BaCu4P2 (barium copper phosphide) [C2/m, no. 12] was studied in HSEsol+SOC, where its density of states within about 0.2 eV of the Fermi level equals 0.289 states/eV per atom.

Within PBEsol, the (110) surface of TiNb2Ru3 [P4/mmm] (4.3 Å film) is found to have a computed band gap of 0.00 eV.

Within MS-PBEl, a neutral Se vacancy (site 1 of 4) in Hf3TaSe8 [P-3m1] (36-atom cell, from the pure elements) (remark: doubtful: it includes the strain energy of another functional's geometry) is found to have a formation energy of 3.27 eV.

the Pt-Ag compound Pt8Ag [P-31m, no. 162] was studied in PBEsol, where its volume equals 15.1 Å³ per atom.

The (11-20) facet of Sr-Au-Bi compound SrAuBi [P-6m2, no. 187] (film thickness 14.3 Å) was studied in r²SCAN, where its surface energy equals 0.61 J/m².

the Mo-Rh compound MoRh4 [I4/mmm, no. 139] was studied in PBEsol+DMFT, where its largest lasting moment of a d shell in the paramagnet equals 0.160 μB, its largest instantaneous moment of a d shell equals 1.770 μB and its mass enhancement of the quasiparticles equals 1.205.

The (100) facet of BaY2NiO5 (barium yttrium nickel oxide) [Immm, no. 71] (film thickness 3.7 Å) was studied in HSE06 (remark: not the ground state), where its computed band gap equals 3.51 eV. When bulk BaY2NiO5 (Immm) is measured, the band gap is 2.3 eV (photoemission and inverse photoemission).

Within PBEsol, a (001) film of Ca-Pt-Au compound Ca4PtAu (ca. 11 Å thick, in the ordered crystal's own setting, outermost Ca sites occupied by Eu) is found to have a density of states within about 0.2 eV of the Fermi level of 0.749 states/eV per atom, a spin polarisation near the Fermi level of 16.71 % and a largest spin moment on one atom of 6.869 μB.

Within LDA, the ordered Mg0.4Zn0.6S(100) surface [I-4m2, no. 119] (film thickness 5.8 Å) is found to have a computed band gap of 2.47 eV.

A neutral selenium vacancy (V_Se) (next to 2 In and 1 Sn) in InSnSe3 (indium tin selenide) [P-1, no. 2] (simulation box of 30 atoms) was studied in r²SCAN, where its mean outward shift of the defect site's first shell of neighbours equals 0.373 Å and its largest shift of a host atom equals 0.874 Å.

the Ru-Co compound Ru2Co5 [R-3m, no. 166] was studied in PET-OMat-S (machine-learned potential), where its volume equals 12.0 Å³ per atom.

PtPd4Se8 (platinum palladium selenide) [R-3m, no. 166] was studied in HSE06, where its density of states within about 0.4 eV of the Fermi level equals 0.225 states/eV per atom.